Comparing methods with experiment: Grüneisen parameter at 300 K

bcc Li
- calculated, PBE: 0.864
- calculated, PBEsol: 0.786
- calculated, PET-OMAD-S (machine-learned potential): 0.833
- experiment: 0.9 (bcc)

rock-salt RbCl (Fm-3m)
- calculated, PBE: 1.645
- calculated, LDA: 1.482
- calculated, r²SCAN: 1.511
- experiment: 1.549 (rock salt, 300 K)
- experiment: 1.53 (298.15 K, thermodynamic)
- experiment: 1.44
- experiment: 0 (NaCl structure, thermodynamic, low temperature)

cubic AlSb
- calculated, LDA: 0.486
- calculated, PBEsol: 0.495
- calculated, PBE: 0.586
- experiment: 0.6 (high-temperature value, thermal expansion)

face-centered cubic Al
- calculated, PBE: 2.105
- calculated, LDA: 2.079
- calculated, PBEsol: 2.021
- experiment: 2.17 (293 K, from expansion)
- experiment: 2.22 (fcc, from thermal expansion, bulk modulus and heat capacity)
- experiment: 2.09 (298 K, from thermodynamic data)

Al2O3 (R-3c)
- calculated, a learned potential, quasi-harmonic to first order, on a structure that the potential relaxed and DFT didn't: 1.32
- experiment: 1.34 (300 K, from measured expansion)
- experiment: 1.27 (α-Al2O3, 298 K)
- experiment: 1.32 (corundum, 298 K)
- experiment: 1.286 (α-Al2O3 (trigonal), single crystal, 298 K, from Hill average bulk modulus, ultrasonic pulse)

wurtzite CdS (P63mc)
- calculated, PBEsol: 0.424
- calculated, PET-OMAD-S (machine-learned potential): 0.437
- calculated, r²SCAN+rVV10: 0.35
- experiment: 0.61 (298 K)
- experiment: -0.8 (wurtzite, low-temperature limit, from thermal expansion)
- experiment: 0.49 (298 K)

fcc Ca (Fm-3m)
- calculated, PBEsol: 1.055
- calculated, LDA: 0.997
- calculated, PET-OMAD-S (machine-learned potential): 1.117
- experiment: 1.16
- experiment: 1.2
- experiment: 1.1

B1 KBr
- calculated, r²SCAN: 1.507
- calculated, PBE: 1.636
- calculated, LDA: 1.543
- experiment: 1.43 (adiabatic decompression)
- experiment: 1.45 (298 K, thermodynamic Grüneisen parameter)
- experiment: 1.49 (283 K)
- experiment: 1.5 (NaCl structure, from thermal data)

gahnite (ZnAl2O4)
- calculated, r²SCAN, quasi-harmonic to first order: 1.2
- calculated, a learned potential, quasi-harmonic to first order, on a structure that the potential relaxed and DFT didn't: 1.15
- calculated, r²SCAN: 1.2
- experiment: 1.39 (spinel, powder, X-ray diffraction)

Mn (I-43m)
- calculated, r²SCAN: 1.22
- experiment: 2.42 (expansion)

dolomite CaMgC2O6 (R-3)
- calculated, PET-OMAD-S (machine-learned potential): 0.924
- calculated, PBEsol: 1.011
- experiment: 1.06 (dolomite, 298 K)
- experiment: 1.087 (single crystal, 298 K, thermodynamic, with Hill average bulk modulus)

hcp Co (P63/mmc)
- calculated, r²SCAN: 2.8
- experiment: 1.87 (expansion)

rutile-type SiO2
- calculated, LDA: 1.147
- calculated, r²SCAN: 1.225
- calculated, PBEsol: 1.218
- experiment: 1.35 (stishovite, 298 K)
- experiment: 1.2 (stishovite)

zinc-blende GaSb (F-43m)
- calculated, PBEsol: 0.727
- calculated, r²SCAN+rVV10, quasi-harmonic to first order: 0.76
- calculated, r²SCAN: 0.803
- experiment: 0.75 (high-temperature value, thermal expansion)

coesite (SiO2) (C2/c)
- calculated, PBEsol, quasi-harmonic to first order: 0.1
- calculated, first-order quasi-harmonic phonons in HSE06 (with r²SCAN's k-mesh correction): 0.01
- calculated, r²SCAN, quasi-harmonic to first order: 0.16
- experiment: 0.41 (coesite)

magnesite (MgCO3) (R-3c)
- calculated, PBEsol: 1.322
- calculated, PET-OMAD-S (machine-learned potential): 1.142
- calculated, r²SCAN: 1.329
- experiment: 1.32 (magnesite, 298 K)
- experiment: 1.35 (single crystal, 298 K, thermodynamic, with Hill average bulk modulus)